DFT results

Formula & Symmetry & Case & expt. & Functional & Remark & Result \\
\hline
Tl$_{2}$Hg$_{3}$S$_{4}$ & C2/c, no. 15 & - & - & hybrid DFT (HSE06) & - & calculated least direct gap 2.67 eV \\
CeIr2 & Fd-3m & - & a = 7.581 Å (single crystal, single-crystal X-ray diffraction) & MS2 & - & lattice constant a 7.514 Å \\
lanthanum ferrite perovskite & Pnma, no. 62 & - & saturation moment per atom 0.0088 μB (orthorhombic perovskite, single crystal, in a saturating field, weak ferromagnetic moment of canted antiferromagnet, bulk) & HSE06+D3 & in its own antiferromagnetic order & net magnetic moment 0.00 μB per atom \\
molybdenum & - & - & longitudinal speed of sound 6.48 km/s, transverse speed of sound 3.35 km/s (polycrystal, 295 K), Debye temperature 375 K (average value) & vdW-DF3-opt2 & - & longitudinal speed of sound 6.52 km/s; transverse speed of sound 3.45 km/s; Debye temperature 459 K \\
anglesite (PbSO4) & Pnma & - & refractive index 1.88 (anglesite, at 589 nm, single value), size of the birefringence 0.017 (anglesite, single crystal, at 589 nm) & DFT-PBE & of the electrons alone, at long wavelengths & refractive index 1.90; birefringence 0.0304 \\
sodium chloride & - & - & NaCl (Fm-3m): highest zone-centre phonon 164 cm⁻¹ (film, far-infrared transmission) & HSEsol & without LO-TO splitting & highest zone-center phonon frequency 169 cm⁻¹ \\
cubic perovskite potassium manganese fluoride & - & - & a = 4.19 Å & revPBE+D3 & - & lattice constant a 4.265 Å \\
K2S & Fm-3m & on the r2SCAN+rVV10 structure & - & G₀W₀@HSE06 & - & calculated band gap 4.64 eV \\
LiGdF4 & I41/a & - & - & RPBE & - & static dielectric constant 9.9 \\
Na$_{3}$WO$_{4}$Cl & P4/nmm, no. 129 & - & a = 7.518, c = 5.36 Å (293 K, diffraction) & PBE+D3 & D3 may have made this false & lattice constant a 7.492 Å; lattice constant c 5.312 Å \\
mercurous sulfate & P2/c, no. 13 & - & - & r2SCAN+rVV10 & - & cohesive energy 3.36 eV per atom \\
manganese distannide & I4/mcm, no. 140 & - & a = 6.66 Å (tI12) & RPBE & - & lattice constant a 6.778 Å; lattice constant c 5.492 Å \\
Cs$_{2}$Ba$_{3}$(P$_{2}$O$_{7}$)$_{2}$ & P2$_{1}$2$_{1}$2$_{1}$, no. 19 & structure from r2SCAN relaxation & - & B3LYP & - & calculated least direct gap 6.90 eV \\
zinc blende copper(I) iodide & - & - & C11 45.1 GPa (sphalerite), C12 30.7 GPa (sphalerite) & PBE0 & - & isotropic shear modulus 14.6 GPa; isotropic Young's modulus 38.7 GPa; isotropic Poisson's ratio 0.327; elastic constant C11 48.6 GPa; elastic constant C12 31.6 GPa; elastic constant C13 31.6 GPa \\
hydrophilite (calcium chloride) & - & - & volume 28.09 Å³/atom (diffraction) & DFT (r2SCAN) & - & volume 28.0 Å³ per atom \\
wolframite-type iron tungstate & - & - & a = 4.742, b = 5.716, c = 4.971 Å (single crystal, 300 K, single-crystal XRD, on the paper's own axes) & DFT-PBEsol & - & lattice constant a 4.646 Å; lattice constant b 5.647 Å; lattice constant c 4.918 Å; cell angle β 89.33 degrees \\
gamma′-tetrairon nitride & Pm$\bar{3}$m, no. 221 & - & formation enthalpy -10.7 kJ/mol, or -0.0222 eV/atom (298 K) & OFR2 & - & formation energy -0.05 eV per atom \\
delafossite palladium cobaltate & - & - & bulk modulus 224 GPa (delafossite, 3rd-order Birch-Murnaghan fit, high-pressure XRD) & MS2 & - & bulk modulus 231 GPa \\
rock-salt RbBr & Fm-3m & - & volume 40.65 Å³/atom (diffraction) & PET-MAD (a learned potential that was trained on r2SCAN), at its own relaxed structure and not DFT's & - & volume 41.7 Å³ per atom \\
barite-type potassium perchlorate & - & - & band gap 6.0 eV (approximate value) & r2SCAN0 & - & calculated least direct gap 9.51 eV \\
KY(TeO3)2 & Pnma & - & - & HSEsol & - & calculated band gap 4.15 eV \\
zinc-blende InAs & F-43m & - & formation enthalpy -58.6 kJ/mol (298 K) & revPBE+D3 & - & formation energy -0.13 eV per atom \\
antifluorite lithium oxide & - & - & C44 59 GPa (300 K, inelastic neutron scattering) & RPBE & - & elastic constant C33 190 GPa; elastic constant C44 49.2 GPa; elastic constant C66 49.2 GPa \\
zirconium trisulfide & P2$_{1}$/m, no. 11 & - & - & HSE06+D3 & - & volume 19.8 Å³ per atom \\